Computed values

We ran PET-OMat-S (machine-learned potential) on ZnZr2N (zinc zirconium nitride) (space group R-3m) and found that its cell volume per atom is 16.3 Å3/atom.

When ordered Ge0.75Si0.25 (space group P3m1) (-1% (0001) biaxial strain) is calculated with PBEsol, the strain energy is 2.485 meV per atom and the mean in-plane normal stress in the tension-positive convention is -1.878 GPa.

When KNa2P (potassium sodium phosphide) (space group Pmmn) is calculated with r²SCAN, the cell volume per atom is 28.0 Å3/atom.

We ran PBEsol on 2H-CuAlO2 (space group P6_3/mmc) and found that its cell volume per atom is 9.9 Å3/atom. Experiment gives it a volume of 9.99 Å³/atom (diffraction).

We ran PET-OMat-S (machine-learned potential) on intermetallic TiTaCu (space group P4/nmm) and found that its enthalpy of formation is -0.07 eV per atom.

We ran HSE06 on CdZn2In2O6 (cadmium zinc indium oxide) (space group R3m) (+1.5% (11-20) biaxial strain) and found that its c lattice constant is 43.82 Å, its crystallographic density Dx is 6.287 g/cm^3, its average nearest-neighbour interatomic distance is 2.051 Å, its minimum first-shell distance around O is 1.959 Å, its first-shell O bond distance (max.) is 2.209 Å and its (11-20) out-of-plane strain is -1.537 %.

We ran HSE12s on intermetallic TiPt3In2 (space group P4/mmm) and found that its density of states within about 0.2 eV of the Fermi energy is 0.266 states/eV per atom.

When orthorhombic SiS2 (+1.5% uniaxial strain parallel to [100]) is calculated with PBEsol+D3(BJ) (remark: doubtful: it relaxed to a cell whose proportions differ from the given one's by over 8%), the min. optical phonon freq. at Γ (imag. as negative) is 88.39 1/cm.

When ordered Ba0.5Ca1.5La (space group P4/mmm) is calculated with HSE12s, the cell volume per atom is 45.8 Å3/atom.

We ran r²SCAN on ordered Ga0.8Al0.2P (space group R3m) and found that its cell volume per atom is 20.3 Å3/atom.

When intermetallic MoRu3 (space group P6_3/mmc) is calculated with PBEsol, the cell volume per atom is 13.8 Å3/atom.

When Ba2Cd2P2O (space group I4/mmm) (same cell size and shape as Ba2Sr2P2O) is calculated with PBEsol (remark: without LO-TO splitting), the highest optical phonon frequency at Γ is 338 1/cm.

When CdAlSbSe (space group R3m) (-1% (0001) biaxial strain) is calculated with MACE-MPA-0+D3(BJ) (machine-learned potential), the min. optical phonon freq. at Γ (imag. as negative) is 34.36 1/cm.

We ran PET-OMAD-S (machine-learned potential) on intermetallic In2AuAg (space group Fm-3m) (remark: doubtful: the cell is unstable against strain in DFT) and found that its elastic tensor component C11 is 66.47 GPa, its elastic tensor component C12 is 78.06 GPa and its elastic tensor component C44 is -3.56 GPa.

We ran HSE06 on GaBAsSb (space group P3m1) (remark: doubtful) and found that its calculated Eg is 0.44 eV.

We ran PBE0 on Mg2SiO4 (space group Cmc2_1) and found that its cell volume per atom is 8.6 Å3/atom. As measured, Mg2SiO4 (Pnma) has a volume of 10.34 Å³/atom (diffraction).